Simulation summary

When Ag2CdSnSe4 (#6) is calculated with HSE, the formation energy is -0.4 eV per atom. Experimentally, Ag2CdSnSe4 (orthorhombic, Cmc21) has a formation enthalpy of -300.8 kJ/mol (298 K, EMF).
We ran GGA-PBEsol on marcasite FeS2 (pressurized to 2 GPa) and found that its bulk modulus is 183 GPa. As measured, FeS2 (Pnnm) has a bulk modulus of 146.5 GPa (powder, high-pressure X-ray diffraction).
When MgHfRuAu (#216) is calculated with BEEF-vdW, the volume is 18 Å³ per atom.
When MnS2 (#166) (+2.4% equibiaxial strain in (0001)) is calculated with r²SCAN+rVV10, the lattice constant a is 3.431 Å, the lattice constant c is 18.36 Å, the density is 3.169 g/cm³, the mean distance to the nearest neighbour is 2.358 Å, the shortest distance from S to its first shell of neighbours is 2.358 Å and the longest distance from S to its first shell of neighbours is 2.358 Å. Experiment gives unstrained MnS2 (Pa-3) a density of 3.463 g/cm³ (specific gravity relative to water).